First-principles data

orthorhombic Ce2MnCuSi4 (space group Amm2, no. 38) by DFT-PBEsol -> energy of formation -0.6 eV/atom
trigonal Sr3Al3Si2SbO14 (space group P321, no. 150), +0.75% biaxial strain in the (0001) plane by RS-DDH -> theoretical smallest direct gap 7.463 eV
hexagonal MoCr2AlC2 (space group P63/mmc, no. 194) by r2SCAN+rVV10 -> energy of formation -0.1 eV/atom
tetragonal ScMn2Al5 (space group I4/mmm, no. 139) by DFT-r2SCAN -> net moment 0.0 μB/atom
orthorhombic La2YSbAs (space group Pmc21, no. 26), on the lattice of La2YSbP by DFT-PBEsol -> density of states within about 0.2 eV of the Fermi level 0.921 states/eV per atom
tetragonal MnRu3Ga4 (space group P4/mmm, no. 123) by AM05 -> net moment 0.3 μB/atom
Hf5C4O (space group Immm) by DFT-PBEsol -> volume 12 Å³/atom
orthorhombic ScNbO4 (space group Cmmm, no. 65), +1.6% uniaxial strain along [100], other dimensions held by evGW0@r2SCAN -> theoretical smallest direct gap 3.874 eV; vs lab value: unstrained ScNbO4 (monoclinic wolframite-type, P2/c): band gap 4.8 eV (powder, UV-vis diffuse reflectance)
rhombohedral FePt3 (space group R-3m, no. 166) by EAM (force field) -> shear modulus (Hill average) 66.36 GPa, Young's modulus (Hill average) 182.6 GPa, elastic constant C11 369.6 GPa, elastic constant C12 211.8 GPa, elastic constant C13 180.3 GPa, elastic constant C33 330.3 GPa
Co3Pt (space group P-6m2) by BEEF-vdW -> net moment 1.4 μB/atom
tetragonal SrPtGa2Si (space group I4mm, no. 107), at 2.5 GPa by DFT-PBEsol -> volume 19 Å³/atom
rhombohedral K3AuS2 (space group R32, no. 155) by DFT-r2SCAN -> mean electron mass 0.55 m_e